DFT results

PBEsol gives Hf₂ZrO (space group Cc) a bulk modulus of 153 GPa.
PBEsol predicts that TiWN (space group P4/nmm) has a bulk modulus of 276 GPa.
r2SCAN predicts that InAl₃P₃As (space group P3m1) (fixed GaAl₃P₃As cell) has a bulk modulus of 103 GPa.
MACE-MPA-0 (machine-learned potential) gives Fe₅Pt₃ (space group I-4m2) a bulk modulus of 185 GPa.
PBEsol predicts that Ag₇Bi₃ (space group C2/m) has a bulk modulus of 85 GPa.
SevenNet-0 (machine-learned potential) gives La₂Ag₃Au (space group Pmm2) a bulk modulus of 61 GPa.
r2SCAN gives MgGa₂GeN₄ (space group Pmm2) a bulk modulus of 171 GPa.
Measurements on NiAl (Pm-3m) find a bulk modulus of 158 GPa. PBEsol gives B2 NiAl a bulk modulus of 174 GPa.
PBEsol gives Pd₃Al (space group P6₃/mmc) a bulk modulus of 190 GPa.
HSE06 gives RuPdSb (space group F-43m) a bulk modulus of 169 GPa.
PBEsol gives Zr2CoPtCu2Sn2 (space group P-4m2) a bulk modulus of 160 GPa.
optB88-vdW predicts that B19 WIr has a bulk modulus of 334 GPa.
r2SCAN gives CdHgZnS₃ (space group P3m1) a bulk modulus of 63 GPa.
PET-OMat-S (machine-learned potential) predicts that Ti₃Ru₄Ni₂Al₃ (space group P3m1) has a bulk modulus of 193 GPa.
PET-OMat-S (machine-learned potential) gives FeNi₅ (space group P4/mmm) a bulk modulus of 184 GPa.
r2SCAN gives BaSr₂CaTe₄ (space group P2/m) a bulk modulus of 35 GPa.
PET-OMat-S (machine-learned potential) gives Zr₆FeMg₅ (space group Immm) a bulk modulus of 72 GPa.
r2SCAN gives MgCdSe2 (space group P4/mmm) a bulk modulus of 69 GPa.
PBEsol predicts that YNiAl4Sn2 (space group R-3m) has a bulk modulus of 80 GPa.
HSE12 predicts that Ba₂AuNiSb₂ (space group P-6m2) has a bulk modulus of 53 GPa.
PBEsol gives Lu3O4I (space group P4/mmm) (on the lattice of Lu3O4At) a bulk modulus of 67 GPa.
r2SCAN gives NbPd₅Si (space group P4/mmm) a bulk modulus of 197 GPa.
PET-MAD-S 1.6 (machine-learned potential) gives Fr₃RbCu₄ (space group Pmmm) (fixed Fr₃RbAu₄ cell) a bulk modulus of 13 GPa.
PBEsol predicts that MgTiBr6 (space group R-3) has a bulk modulus of 25 GPa.
PBEsol predicts that Ni₆Al₅Si (space group Cmmm) has a bulk modulus of 178 GPa.
SevenNet-l3i5 (machine-learned potential) gives TaNbZn₆ (space group P4/mmm) a bulk modulus of 134 GPa.
HSE06 predicts that Cu3S2Se (space group R3m) has a bulk modulus of 78 GPa.
HISS gives Sc₄Sb₂PSe (space group P4/mmm) a bulk modulus of 85 GPa.
PET-OMat-S (machine-learned potential) predicts that IrAg₂Cu₂Al₅ (space group Cm) has a bulk modulus of 103 GPa.
r2SCAN predicts that Cs₂AgAuSe₂ (space group P-6m2) has a bulk modulus of 33 GPa.
PBEsol gives Mg3VO4 (space group Cmmm) a bulk modulus of 172 GPa.
PET-OMat-S (machine-learned potential) predicts that Mg₃MnO₄ (space group Pmmm) has a bulk modulus of 145 GPa.